DFT results

## trigonal PtTe4Ti2 [P3, no. 143]
r2SCAN+rVV10 results
E_form: -0.74 eV/atom

## hexagonal BiFSn2 [P-62c, no. 190]
r2SCAN+rVV10 results
E_form: -0.75 eV/atom

## monoclinic AuP5Sb4 [P21, no. 4]
r2SCAN+rVV10 results
E_form: 0.03 eV/atom

## hexagonal CGaMn2 [P63/mmc, no. 194]
r2SCAN meta-GGA results
E_form: -0.16 eV/atom

## cubic CoFe4Nb4Sb4 [P-43m, no. 215]
r2SCAN+rVV10 results
E_form: -0.13 eV/atom

## monoclinic In13P11S3 [Cc, no. 9]
r2SCAN+rVV10 results
E_form: -0.41 eV/atom

## tetragonal Cr3Ni3Pd [P4/mmm, no. 123]
r2SCAN meta-GGA results
E_form: 0.00 eV/atom

## orthorhombic AlCrGeSe5 [Pnma, no. 62]
r2SCAN+rVV10 results
E_form: -0.65 eV/atom

## orthorhombic Ga5NiSiSr2 [Cmcm, no. 63]
r2SCAN meta-GGA results
E_form: -0.43 eV/atom

## orthorhombic Cu2O6RuZr [Pmn21, no. 31]
r2SCAN meta-GGA results
E_form: -1.71 eV/atom

## TiGe3N5 [P3m1]
r2SCAN meta-GGA results
E_form: -0.49 eV/atom

## tetragonal Be2CdO3 [P42/mnm, no. 136]
r2SCAN meta-GGA results
E_form: -2.30 eV/atom

## GdIn2O4 [Cm]
r2SCAN meta-GGA results
E_form: -2.39 eV/atom

## cubic AsFrRb2 [Fm-3m, no. 225]
r2SCAN meta-GGA results
E_form: -0.36 eV/atom

## orthorhombic MgO6Os2 [Pnn2, no. 34]
HSE06 hybrid DFT results
E_form: -1.29 eV/atom

## monoclinic Au2F3Ta [Pm, no. 6]
r2SCAN meta-GGA results
E_form: -2.03 eV/atom

## tetragonal NaO3Re [P4/mbm, no. 127]
HSE06 hybrid DFT results
E_form: -1.63 eV/atom

## orthorhombic MnRh3Sb4 [Aem2, no. 39]
r2SCAN+rVV10 results
E_form: -0.43 eV/atom

## SrYO2 [P21/m]
r2SCAN meta-GGA results
E_form: -3.10 eV/atom

## double perovskite La2LiO6Ta
r2SCAN meta-GGA results
E_form: -3.39 eV/atom

## trigonal Mg3N12W7 [P-31m, no. 162]
DFT (PBEsol) results
E_form: -0.85 eV/atom

## Cu2O(SeO4) [C2/c]
r2SCAN meta-GGA results
E_form: -0.65 eV/atom

## orthorhombic O5RuTi2 [Pmn21, no. 31]
r2SCAN+U results
E_form: -2.65 eV/atom

## rhombohedral NaO4Pb2 [R-3m, no. 166]
r2SCAN meta-GGA results
E_form: -1.19 eV/atom

## HfZr3Os3Si2 [P-62m]
r2SCAN meta-GGA results
E_form: -0.71 eV/atom

## orthorhombic Cd2In3Pt2 [Cmc21, no. 36]
r2SCAN meta-GGA results
E_form: -0.43 eV/atom

## tetragonal F6NbY [P42/mcm, no. 132]
r2SCAN meta-GGA results
E_form: -3.68 eV/atom

## trigonal Ga4N5Sc [P3m1, no. 156], no spin
r2SCAN meta-GGA results
E_form: -0.90 eV/atom

## orthorhombic La3PbRu [Pnma, no. 62]
r2SCAN meta-GGA results
E_form: -0.60 eV/atom

## ZnTe [F-43m]
HSE06+D3 results
E_form: -0.53 eV/atom
expt.: formation enthalpy = -120 kJ/mol (298 K, thermochemical tables)

## Cr2Si [Pnma]
r2SCAN+rVV10 results
E_form: -0.12 eV/atom

## orthorhombic AlCrN4Zn3 [Pmn21, no. 31]
r2SCAN meta-GGA results
E_form: -0.51 eV/atom